Computed values

According to HSE06, LaAgSeSO8 (P3m1) has an optical transition energy (median) of 12.40 eV.
At the HSE06 level, a Ra2GeO4(001) slab (I4/mmm) (20.0 Å thick) shows a surface energy per unit area of 0.19 J/m2.
In the lab, undoped ScNbO4 (monoclinic wolframite-type, P2/c) shows a band gap of 4.8 eV (powder, UV-vis diffuse reflectance). At the r2SCAN+rVV10 level, scandium-site lead (Pb_Sc) in wolframite-type scandium niobate (1 out of 4) shows a theoretical largest eigenvalue gap in the neighborhood of the Fermi level of 1.787 eV and a theoretical highest occupied to lowest unoccupied eigenvalue gap of 0.000 eV.
At the PET-OMat-S (machine-learned potential) level, a Sr2AlGeAs(010) slab (P2_1/m) (12.8 Å thick) shows a surface energy per unit area of 0.69 J/m2.
At the GAM level, a neutral oxygen monovacancy (V_O) in FeAs2O (Pmc2_1) (supercell of 32 atoms) shows a net spin magnetic moment per cell of 0.001 μB and a largest atomic spin magnetic moment of 3.371 μB.
At the HISS level, a Pt2NiCuAl6(11-20) slab (P3m1) (8.3 Å thick) (remark: doubtful: it includes the strain energy of another functional's geometry) shows a surface energy per unit area of 1.62 J/m2.
At the PET-OMat-S (machine-learned potential) level, Rb3KZn2SnPb (Pm) shows a V/N of 40.8 Å3/atom.
At the TASK level, a MgNiO3(0001) slab (R-3) (4.5 Å thick) shows an electron affinity χ of 2.22 eV.